IPb2Sb [#156] by PET-OMat-S (machine-learned potential) -> volume 42.2 Å³/atom
NbS3TeW [#156] by PBE+D3(BJ) -> volume 19.2 Å³/atom
O4VW [#51], uniaxial [100] strain of +0.5% by PBE -> volume 17.5 Å³/atom
NbSi8TiZr2 [#38] by r²SCAN -> volume 15.6 Å³/atom
layered perovskite F4MgRb2 by PBEsol -> volume 16.1 Å³/atom
CoFe7 [#12], uniaxial [001] strain of +1.5% by PBE -> volume 11.6 Å³/atom
N11Si6Y3 [#100], biaxial ε∥ = -1.5%, (001) plane by PBEsol -> volume 11.6 Å³/atom
Na2NbO6Os [#148] by PBEsol -> volume 11.6 Å³/atom
ordered SnSe0.4Te0.6 [#166] by r²SCAN -> volume 30.2 Å³/atom
CsNa5S6 [#38] by AM05 -> volume 26.1 Å³/atom
Cd2HgSe3 [I-4m2] by PET-OMat-S (machine-learned potential) -> volume 30.2 Å³/atom
Al3Pt2 [#164] by PBEsol -> volume 15.9 Å³/atom
FeCoCuPb [F-43m] by EAM (force field) -> volume 15.8 Å³/atom
As2In7N2P3 [#8], biaxial ε∥ = -1.5%, (010) plane by MACE-MPA-0+D3(BJ) (machine-learned potential) -> volume 22.7 Å³/atom
AlCu [Pm-3m] by MACE-MPA-0 (machine-learned potential) -> volume 13.2 Å³/atom; vs experiment: AlCu (C2/m): volume 14.03 Å³/atom (diffraction)
AlPb6SnZr10 [#162], uniaxial [11-20] strain of +2.25% by r²SCAN -> volume 22.9 Å³/atom
ordered Sr0.5Ba0.5HfO3 [#123] by LDA -> volume 13.7 Å³/atom
Ga2AlSb3 [P3m1] by PBE+D4 -> volume 28.8 Å³/atom
39R-CSi [#160], uniaxial [0001] strain of +1.5% by Tersoff (force field) -> volume 10.5 Å³/atom; vs experiment: unstrained CSi (P3m1): volume 10.34 Å³/atom (diffraction)
Na3OI [Pm-3m], -1.2% biaxial strain in the (001) plane by PBE -> volume 20.9 Å³/atom
ordered Ga0.75Al0.25N [#26], uniaxial [100] strain of -1.5% by GFN1-xTB (tight binding) -> volume 12.7 Å³/atom
Ag2CuSn [#156] by PET-MAD-S 1.6 (machine-learned potential) -> volume 18.0 Å³/atom
ordered Ga0.25Sc0.75N [#6] by PET-OMAD-S (machine-learned potential) (remark: doubtful) -> volume 12.6 Å³/atom
ordered Mg0.5Hg0.5Se [#115] by PET-OMAD-S (machine-learned potential) -> volume 27.4 Å³/atom
HfNbSi4Zr2 [#47] by PBEsol -> volume 16.9 Å³/atom
N6Nb3Ti2V [#8] by PBE -> volume 10.1 Å³/atom
AlGa2N4Y [#6] by PET-MAD-S 1.6 (machine-learned potential) -> volume 12.7 Å³/atom
Al2B5N8Sc [#8] by PBEsol -> volume 7.9 Å³/atom
ordered In0.75Ga0.25N [#156] by MACE-MPA-0 (machine-learned potential) -> volume 15.1 Å³/atom
GaGeS4Sc [#160] by rVV10 -> volume 21.2 Å³/atom
NbO6Sr2Ti [#123], biaxial ε∥ = +2.4%, (110) plane by MACE-MPA-0 (machine-learned potential) -> volume 13.4 Å³/atom
HfN5Nb2TaZr [#44] by r²SCAN -> volume 11.2 Å³/atom